Calculations on CGeSiSn (Cm) (at a pressure of 10 GPa) with r2SCAN yield a density of states within about 0.2 eV of the Fermi level of 0.285 states/eV per atom.

Calculations on L12 Ni3Pt (Pm-3m) ((001) in-plane biaxial strain of +0.75%) with MEAM (force field) yield an energy relative to the unstrained cell of 1.065 meV/atom and a mean in-plane stress, positive in tension of 1.883 GPa.

With SevenNet-0 (machine-learned potential), we obtain for Pd2Pt (I4/mmm) ([100] axis strained by +2%, remaining dimensions unchanged) an energy relative to the unstrained cell of 5.104 meV/atom and a uniaxial stress, positive in tension of 5.010 GPa.

With r2SCAN+D3(BJ), we obtain for BInNP (R3m) a hole mass (harmonic mean over directions) of 0.249 m_e.

With PBE, we obtain for ordered CdSe0.25Te0.75 (Cm) a hole mass (harmonic mean over directions) of 0.153 m_e.

With LDA, we obtain for TaNb3O8 (C2/m) (at 5 GPa) a density of states within about 0.4 eV of the Fermi level of 0.441 states/eV per atom.

With LDA, we obtain for AgBiIn2 (P4/mmm) (remark: doubtful) a density of states within about 0.2 eV of the Fermi level of 0.442 states/eV per atom and a mean Fermi velocity of 9.416 10⁵ m/s.

Calculations on ordered Mg0.2Zn0.8O (Imm2) (uniaxial strain ∥ [010]: -1.2%) with r2SCAN yield a computed band gap of 1.55 eV. Measurements on Mg0.2Zn0.8O (alloy, wurtzite, P63mc) find an optical gap of 3.75 eV (film, 300 K, nominal composition, Mg fraction 0.1725 by EDX, Tauc plot of absorption).

Calculations on ordered Hf0.5Zr0.5O2 (P-4m2) (at a pressure of 3 GPa) with GW (G0W0@PBE) yield a computed band gap of 5.95 eV.

With mBJ, we obtain for Cl4PtRb2 (P4/mmm) ([110] axis strained by +3%, remaining dimensions unchanged) a computed smallest direct gap of 2.682 eV.

With PET-OMat-S (machine-learned potential), we obtain for ferroelectric LiO3Ta (R3c) a volume of 10.8 Å³ per atom. Experiment gives LiO3Ta (R3c) a volume of 10.56 Å³/atom (diffraction).

With MACE-MPA-0 (machine-learned potential), we obtain for PbSe5Zn4 (Imm2) (remark: without LO-TO splitting) a top optical phonon of 206 cm⁻¹.

Calculations on MgO3Zr (Cm) ((001) in-plane biaxial strain of -3.6%) with r2SCAN yield a computed band gap of 3.26 eV.

Calculations on Cr3MnO8Zn2 (C2/m) with r2SCAN yield a largest spin moment on one atom of 3.760 μB.

Calculations on ordered In1.5Al0.5O3 (R3) with PBEsol (remark: doubtful: it includes the strain energy of another functional's geometry) yield an energy of formation of -1.95 eV per atom.

With PBE, we obtain for InGaO3 (Cm) (+3% biaxial strain in the (100) plane, other dimensions held) a mean electron mass of 0.13 electron masses.